First-principles data

crystal; space group; case; method; remark; electron affinity [eV]; measured
GaAlNP(110) surface; Pmc2_1, no. 26; 6.1 Å film; HISS; -; 2.8; -
CsAuTeSe2; C2/c; (001) surface, 7.3 Å film; PBEsol+D3; -; 3.1; -
Sb2STe2; Pm, no. 6; 2D form, 1 layer; MS-B86bl; doubtful; 4.4; -
MgZn4O5; Immm; (010) surface, 8.5 Å film; LDA; -; 4.1; Zn0.8Mg0.2O (P63mc): electron affinity = 3.7 eV (film, UPS and UV-vis Tauc gap)
Ga2PBi(110) surface; I-42d, no. 122; 10.4 Å film; MGGAC; -; 4.1; -
Hf2PtS3Se3; -; sheet; TM; -; 4.7; -
BaGaAlTe4; -; film with its surfaces parallel to the (100) planes, about 8 Å thick (on the ordered crystal's own axes), with Se for the outermost Te; PBEsol; -; 3.5; -
Sn2SSe; Pmc2_1, no. 26; 2D form, 2 layers; LDA; doubtful; 3.8; -
Bi5SbS4Te5; Cm, no. 8; 2D form, 2 layers; rVV10; -; 5.0; -
LiC2HO2(010) surface; P-1, no. 2; 9.4 Å film; vdW-DF-C09; -; 3.3; -
PdPS; Pbcn, no. 60; 2D form, 1 layer; r²SCAN+rVV10; -; 4.6; -
MgGaNO; Pca21; (100) surface, 11.2 Å film; PBEsol; -; 3.4; -